First-principles data

r2SCAN+rVV10 gives 1T-stannic sulfide a calculated smallest valence-to-conduction band gap at the same k-point of 2.214 eV. In the lab, it shows a smallest direct gap of 2.88 eV (CdI2 type, single crystal, forbidden direct transitions, optical absorption).

B3LYP predicts that Al2BP2As (P3m1, trigonal) (under biaxial strain of -0.5% in the (0001) plane) has a calculated smallest valence-to-conduction band gap at the same k-point of 2.693 eV.

DD-r2SCANH predicts that H3SBr (R3m) (+3% uniaxial strain along [1-100], other dimensions held) has a calculated smallest valence-to-conduction band gap at the same k-point of 6.921 eV.

DD-r2SCANH gives MgZn4Te2Se3 (Cm, monoclinic) a calculated smallest valence-to-conduction band gap at the same k-point of 2.658 eV.

SOGGA gives 2H-tungsten(IV) selenide ([1-100], [11-20] shear strain component = +2.25%) a calculated smallest valence-to-conduction band gap at the same k-point of 1.578 eV. When unstrained WSe2 (P63/mmc) is measured, the smallest direct gap is 1.62 eV (spectroscopic ellipsometry).

HSE gives SrAu2SiS3Se (P1, triclinic) a calculated smallest valence-to-conduction band gap at the same k-point of 2.869 eV, a directionally averaged hole effective mass (harmonic mean) of 0.591 m₀, a Hill-averaged shear modulus GH of 8.72 GPa, a Hill-averaged Young's modulus of 22.99 GPa, a Poisson's ratio (Hill) of 0.319 and a polycrystalline P-wave velocity of 2.432 km s⁻¹.

HSE gives InGaAl2P4 (Amm2, orthorhombic) a calculated smallest valence-to-conduction band gap at the same k-point of 2.244 eV.

LAK predicts that tellurium(VI) oxide (R-3c, rhombohedral) has a calculated smallest valence-to-conduction band gap at the same k-point of 2.090 eV.

LDA gives AlSiTe3 (C2/m, monoclinic) (under biaxial strain of +1.5% in the (001) plane) a calculated smallest valence-to-conduction band gap at the same k-point of 1.100 eV.

r²SCAN gives CuHg2AlTeS3 (P1, triclinic) a calculated smallest valence-to-conduction band gap at the same k-point of 0.503 eV.

r²SCAN predicts that Rb2InScS4 (P2/m, monoclinic) has a calculated smallest valence-to-conduction band gap at the same k-point of 2.144 eV.

WC predicts that MgZn2S2Te (Imm2, orthorhombic) has a calculated smallest valence-to-conduction band gap at the same k-point of 1.184 eV.

r2SCAN+D3(BJ)-ATM predicts that MgLu2HfO6 (R-3, rhombohedral) (in the unit cell of MgLa2HfO6) has a calculated smallest valence-to-conduction band gap at the same k-point of 4.319 eV.

HISS predicts that Lu2BiSbO8 (C2, monoclinic) has a calculated smallest valence-to-conduction band gap at the same k-point of 3.470 eV.

HSE gives ordered Cd0.75Zn0.25Te (R3m, rhombohedral) a calculated smallest valence-to-conduction band gap at the same k-point of 1.538 eV.

SG4 predicts that KHfF5 (Immm, orthorhombic) has a calculated smallest valence-to-conduction band gap at the same k-point of 6.751 eV.

HSE06+D3 gives Bi2Se2IBr (Pm) a calculated smallest valence-to-conduction band gap at the same k-point of 2.229 eV.

r2SCAN+rVV10 predicts that stibnite Sb2S3 (Pnma) (+1% uniaxial strain along [001]) has a calculated smallest valence-to-conduction band gap at the same k-point of 1.597 eV. Experimentally, unstrained Sb2S3 (Pnma) has a smallest direct gap of 1.72 eV (single crystal, optical absorption).

HSE predicts that Zn3S2Se (R3m, rhombohedral) has a calculated smallest valence-to-conduction band gap at the same k-point of 2.778 eV.

PBEsol+D3(BJ) predicts that ordered CaTe0.2Se0.8 (Immm, orthorhombic) has a calculated smallest valence-to-conduction band gap at the same k-point of 1.900 eV.

HSE gives rhombohedral perovskite lanthanum gallium oxide (uniaxially strained by -2% along [0001]) a calculated smallest valence-to-conduction band gap at the same k-point of 5.572 eV. In experiments on unstrained LaGaO3 (orthorhombic perovskite, Pnma), the band gap is 4.4 eV.

AM05 gives Pb4SSe2Te (R3m, rhombohedral) a calculated smallest valence-to-conduction band gap at the same k-point of 1.132 eV.

HSE predicts that LiRhF4 (Cmmm, orthorhombic) (uniaxially strained by +1.2% along [010]) has a calculated smallest valence-to-conduction band gap at the same k-point of 3.980 eV, an E_strained − E_unstrained of 0.137 meV atom⁻¹ and an applied uniaxial stress (σ > 0 for tension) of 0.265 GPa.

PBE0 predicts that ordered In0.75Al0.25N (P-43m, cubic) has a calculated smallest valence-to-conduction band gap at the same k-point of 2.204 eV.